trigonal Ta6CN2 in P312, #149 was studied in DFT-LDA, where its lattice parameter a equals 5.273 Å and its c-axis lattice parameter equals 4.883 Å.
Within GGA-PBEsol, β-Sn3N4 in P63/m is found to have a lattice parameter a of 8.831 Å, a c-axis lattice parameter of 3.434 Å, a mass density of 5.902 g/cm^3, a mean NN distance of 2.030 Å and a minimum nearest-neighbour distance of 2.025 Å. Experiment gives Sn3N4 (γ, spinel, Fd-3m) a density of 7.42 g/cm³.
A C-for-N substitution (C_N) (next to 3 Si) in hexagonal ordered Ge1.5Si1.5N4 in P-6, #174 (1 of 16 replaced) was studied in r²SCAN, where its lattice parameter a equals 7.887 Å, its c-axis lattice parameter equals 2.987 Å, its doped-site bond distance d_avg, averaged over the 3 nearest neighbours equals 1.823 Å and its change in average atomic volume equals 1.525 %.
Within GGA-PBEsol, tetragonal CsBrF in I4/mmm, #139 is found to have a lattice parameter a of 4.283 Å, a c-axis lattice parameter of 19.61 Å, a mass density of 4.280 g/cm^3, a mean NN distance of 2.573 Å and a minimum nearest-neighbour distance of 2.407 Å.
A Sb-for-Se substitution (Sb_Se) (5-fold site) in monoclinic K2Se3 in Cc, #9 (1 of 18 replaced) was studied in GGA-PBEsol, where its lattice parameter a equals 7.549 Å, its cell length b equals 10.44 Å, its c-axis lattice parameter equals 7.535 Å, its doped-site bond distance d_avg, averaged over the 2 nearest neighbours equals 2.587 Å and its change in average atomic volume equals 1.693 %.
W substituting for Nb in SbNbS4 in P-6m2 (14.3% W) was studied in PBE+D3(BJ), where its lattice parameter a equals 3.406 Å, its c-axis lattice parameter equals 12.05 Å, its doped-site bond distance d_avg, averaged over the 6 nearest neighbours equals 2.443 Å and its change in average atomic volume equals -0.245 %.
CdTe was studied in GGA-PBEsol, where its lattice parameter a equals 6.470 Å, its mass density equals 5.887 g/cm^3, its mean NN distance equals 2.801 Å and its average distance between Cd and its 4 nearest neighbours equals 2.801 Å. When it is measured, a = 6.482 Å (zinc blende) and the density is 5.87 g/cm³ (cubic, 300 K).
An I-for-Cl substitution (I_Cl) (site 2 of 3) in orthorhombic Na4AgCl5 in Immm, #71 (1 of 15 replaced) was studied in GGA-PBE, where its lattice parameter a equals 4.050 Å, its cell length b equals 5.756 Å, its c-axis lattice parameter equals 20.21 Å, its doped-site bond distance d_avg, averaged over the 6 nearest neighbours equals 3.060 Å and its change in average atomic volume equals 3.679 %.
Within GGA-PBE, TiNbAl6 in C2/m is found to have a lattice parameter a of 9.462 Å, a cell length b of 3.842 Å and a c-axis lattice parameter of 7.693 Å.
Within GGA-PBEsol, NaSrAs in P-62m is found to have a lattice parameter a of 7.774 Å, a c-axis lattice parameter of 4.556 Å, a mass density of 3.876 g/cm^3, a mean NN distance of 3.058 Å and a minimum nearest-neighbour distance of 2.955 Å. As measured, NaSrAs (P-62m) has a = 7.829, c = 4.585 Å (diffraction).
Within GGA-PBEsol, a Sc-for-Ti substitution (Sc_Ti) in tetragonal TiMoAl6 in P4/mmm, #123 (1-in-4 doping, with -1.2% equibiaxial strain parallel to (001)) is found to have a lattice parameter a of 3.745 Å, a c-axis lattice parameter of 8.523 Å, a doped-site bond distance d_avg, averaged over the 12 nearest neighbours of 2.796 Å and a change in average atomic volume of 0.756 %.
Fe substituting for Ni (next to 4 Co, 1 Ni and 6 Sn) in Co3Ni4Sn4 in P3m1 (6.25% Fe) was studied in GGA-PBEsol, where its lattice parameter a equals 4.192 Å, its c-axis lattice parameter equals 10.21 Å, its doped-site bond distance d_avg, averaged over the 11 nearest neighbours equals 2.708 Å and its change in average atomic volume equals 0.458 %.
Within GGA-PBEsol, Sn substituting for Ge in GeSi7 in Pm (1 in 4) is found to have a lattice parameter a of 6.385 Å, a cell length b of 3.862 Å, a c-axis lattice parameter of 6.689 Å, a doped-site bond distance d_avg, averaged over the 4 nearest neighbours of 2.539 Å and a change in average atomic volume of 1.445 %.
orthorhombic ordered Ni2Ge0.5Si0.5 in Pmn21, #31 was studied in GGA-PBEsol, where its lattice parameter a equals 3.740 Å, its cell length b equals 4.998 Å and its c-axis lattice parameter equals 7.087 Å.
Within GGA-PBEsol, Ga2AlP2As in I-4m2 is found to have a lattice parameter a of 3.906 Å and a c-axis lattice parameter of 16.55 Å.
MgZn5O6 in P3m1 was studied in GGA-PBE, where its lattice parameter a equals 3.285 Å, its c-axis lattice parameter equals 15.80 Å, its mass density equals 5.029 g/cm^3, its mean NN distance equals 1.997 Å and its average distance between Zn and its 4 nearest neighbours equals 2.002 Å.
A freestanding sheet of SnGeS2Se2 was studied in GGA-PBEsol, where its lattice parameter a equals 3.604 Å, its cell length b equals 6.252 Å, its mean NN distance equals 2.504 Å, its z_max − z_min of the atomic positions equals 3.011 Å and its average distance between Se and its 3 nearest neighbours equals 2.605 Å.
Within GGA-PBEsol, WMoN2 in P3m1 is found to have a lattice parameter a of 2.909 Å and a c-axis lattice parameter of 6.310 Å.
A freestanding sheet of TiSeTe was studied in GGA-PBE, where its lattice parameter a equals 3.656 Å and its z_max − z_min of the atomic positions equals 3.265 Å.
InGaAl2N4 in Pm was studied in GGA-PBEsol, where its lattice parameter a equals 5.240 Å, its cell length b equals 3.220 Å, its c-axis lattice parameter equals 5.607 Å and its conventional unit cell angle β equals 90.33 degrees.
Within GGA-PBE, W2MoSi6 in C2/m is found to have a lattice parameter a of 8.504 Å, a cell length b of 3.225 Å and a c-axis lattice parameter of 9.678 Å.
Within GGA-PBEsol, hexagonal WN2 in P-6m2, #187 is found to have a lattice parameter a of 2.896 Å, a c-axis lattice parameter of 3.889 Å, a mass density of 12.45 g/cm^3, a mean NN distance of 1.634 Å and a ⟨dNN⟩ for N of 1.410 Å. Experimentally, WN2 (hexagonal) has a density of 7700 kg/m³.
Within PBE+D3(BJ), Ni substituting for Cu in CuAl2 in I4/mmm (1 in 9) is found to have a lattice parameter a of 2.734 Å, a c-axis lattice parameter of 11.20 Å, a doped-site bond distance d_avg, averaged over the 12 nearest neighbours of 2.626 Å and a change in average atomic volume of -0.481 %.
An As-for-N substitution (As_N) in hexagonal MoN in P63/mmc, #194 (1 of 16 replaced) was studied in r²SCAN, where its lattice parameter a equals 2.892 Å, its c-axis lattice parameter equals 11.54 Å, its doped-site bond distance d_avg, averaged over the 6 nearest neighbours equals 2.373 Å and its change in average atomic volume equals 4.186 %.